Simulation summary

1. ZnSnO3 [R32], -3.6% biaxial strain in the (0001) plane, other dimensions held: HSE06@PBE computed smallest direct gap 3.217 eV [experiment: unstrained ZnSnO3 (R-3): optical gap = 3.7 eV (at an unstated temperature, by optical absorption)]
2. Zr₂Si₃C₃Sn₂ [R3m, No. 160]: LDA volume 15.9 Å³ per atom
3. ordered InP₀.₅As₀.₅ [P3m1, No. 156]: PET-OMAD-S+D3(BJ) (machine-learned potential) shear modulus (Hill average) 26.97 GPa, Young's modulus (Hill average) 70.95 GPa, elastic constant C11 102.2 GPa, elastic constant C12 51.01 GPa, elastic constant C13 37.99 GPa, elastic constant C33 118.2 GPa
4. CdHgPF [P6̄m2, No. 187]: LDA density of states within about 0.2 eV of the Fermi level 0.137 states/eV per atom
5. ReCoNiAl [P4mm]: PBE density of states within about 0.2 eV of the Fermi level 0.777 states/eV per atom, mean Fermi velocity 2.675 10⁵ m/s
6. PtPdTe2S2 [P2/m]: AM05 computed band gap 0.00 eV
7. Cs₂MnCuI₆ [P3̄m1, No. 164]: PET-OMat-S (machine-learned potential) volume 40.1 Å³ per atom
8. wurtzite GaP [P6₃mc, No. 186], (0001) biaxial strain, ε = -1%: GFN1-xTB (tight binding) volume 22.2 Å³ per atom [experiment: unstrained GaP (F-43m): volume = 20.24 Å³/atom (diffraction)]
9. ZrSiC₂ [P3m1, No. 156]: PBEsol (remark: doubtful: the cell is unstable against strain in DFT) elastic constant C11 278.0 GPa, elastic constant C12 101.8 GPa, elastic constant C13 105.5 GPa, elastic constant C33 331.6 GPa, elastic constant C44 -26.32 GPa
10. CdCl2-type NiCl2 [R-3m]: LDA volume 18.1 Å³ per atom [experiment: volume = 20.31 Å³/atom (diffraction)]
11. Hf₃V₂S₂Se₈ [P3m1, No. 156], +2.4% axial strain along [11̄00] at fixed cross-section: PBE+D3(BJ) net moment 0.14 μB per atom
12. B4N3As [Pmm2]: PBE+D3(BJ) energy of formation -0.21 eV per atom
13. BaSrTi₂O₆ [P4/mmm, No. 123], +2.4% axial strain along [100] at fixed cross-section: PBEsol energy relative to the unstrained cell 7.094 meV/atom, uniaxial stress, positive in tension 7.612 GPa
14. CdZnH₂F₂ [Cmmm, No. 65]: PBEsol lattice constant a 5.983 Å, lattice constant b 7.299 Å, lattice constant c 3.162 Å, density 5.239 g/cm³, mean distance to the nearest neighbour 1.890 Å, shortest distance from F to its first shell of neighbours 1.938 Å
15. In₂Ga₃AlP₆ [Cm, No. 8]: SCAN hole mass (harmonic mean over directions) 0.313 m_e
16. Ag₃Cu₃Sb₂ [Pmm2, No. 25]: PBE volume 18.2 Å³ per atom
17. CrTaNb2N4 [R-3m], on the lattice of TiTaNb2N4: LDA net moment 0.28 μB per atom
18. TiCrC₂ [R3̄m, No. 166], under uniaxial strain of +1% in the [112̄0] direction: MACE-MPA-0 (machine-learned potential) energy relative to the unstrained cell 0.987 meV/atom, uniaxial stress, positive in tension 3.544 GPa
19. NiMg [Pm3̄m, No. 221]: MACE-MPA-0 (machine-learned potential) (remark: without LO-TO splitting) top optical phonon 252 cm⁻¹
20. WNbO4 [Cmmm]: PBEsol bulk modulus 279 GPa
21. CoNi₂Si [Fm3̄m, No. 225]: LDA density of states within about 0.2 eV of the Fermi level 1.261 states/eV per atom, mean Fermi velocity 2.139 10⁵ m/s, spin polarisation near the Fermi level -52.26 %, largest spin moment on one atom 0.947 μB
22. NaLiNb₂O₆ [R3, No. 146]: PBE (remark: doubtful) hole mass (harmonic mean over directions) 2.496 m_e
23. TiMoSi [P6̄2m, No. 189]: PBE (remark: doubtful: it includes the strain energy of another functional's geometry) energy of formation -0.57 eV per atom
24. SbI₃Cl₈ [P1̄, No. 2], +1% axial strain along [100] at fixed cross-section: MACE-MPA-0+D3(BJ) (machine-learned potential) energy relative to the unstrained cell 0.177 meV/atom, uniaxial stress, positive in tension 0.167 GPa
25. tetragonal ZrAl₃, (001) biaxial strain, ε = -2%: PBEsol strain normal to the (001) plane 0.852 %
26. Ti₃Mo₃Co₇ [R3m, No. 160], (112̄0) biaxial strain, ε = +0.75%: MACE-MPA-0 (machine-learned potential) energy relative to the unstrained cell 1.237 meV/atom, mean in-plane stress, positive in tension 2.019 GPa
27. Hg2SSe [P3m1]: r2SCAN volume 27.9 Å³ per atom
28. Hf₃SnO₈ [P4̄m2, No. 115], external pressure of 12 GPa: PBE mean electron mass 0.45 electron masses
29. RuPt₂NiSi₄ [Pm, No. 6]: r2SCAN net moment 0.04 μB per atom
30. Nb₃Zr₂N₅ [R3̄m, No. 166]: WC (remark: doubtful: it includes the strain energy of another functional's geometry) energy of formation -1.69 eV per atom
31. MgZn3O4 [Amm2], -2.4% uniaxial strain along [010]: r2SCAN energy relative to the unstrained cell 2.563 meV/atom, uniaxial stress, positive in tension -2.924 GPa
32. alpha-SnO [P4/nmm]: LDA (remark: doubtful: so small a gap may close between the k-points) computed band gap 0.06 eV [experiment: band gap = 0.7 eV]